First-principles data

B1 LiCl by r2SCAN => atomic volume 17 A^3/atom [experiment: volume 17.00 Å³/atom (diffraction)]
In3Ga4AlSe8 (space group P3m1), -1% uniaxial deformation along [1-100] by PBE+D3(BJ) => effective mass of electrons 0.11 m₀
Mg5ZnSe6 (space group P4/mmm) by PBE+U+D3(BJ) => effective mass of electrons 0.32 m₀
Hf3TiSi8 (space group C222) by PET-MAD-S 1.6 (machine-learned potential) => atomic volume 16 A^3/atom
HgZnS2 (space group P-3m1) by r²SCAN+D3(BJ) => directionally averaged hole effective mass (harmonic mean) 0.249 m₀
Hg3SSe2 (space group I-4m2), on the lattice of Cd3SSe2 by PBE => C44 19.68 GPa, ν_VRH 0.388, longitudinal sound speed in the polycrystalline material 3.037 km/s, transverse wave speed cT in a polycrystalline solid 1.302 km/s, θD from elastic constants 143.0 K
HfTaNb4N6 (space group Pm) by PET-OMAD-S (machine-learned potential) => bulk elastic modulus 286 GPa
La3ScAl2O9 (space group Cmmm) by PBEsol => atomic volume 11 A^3/atom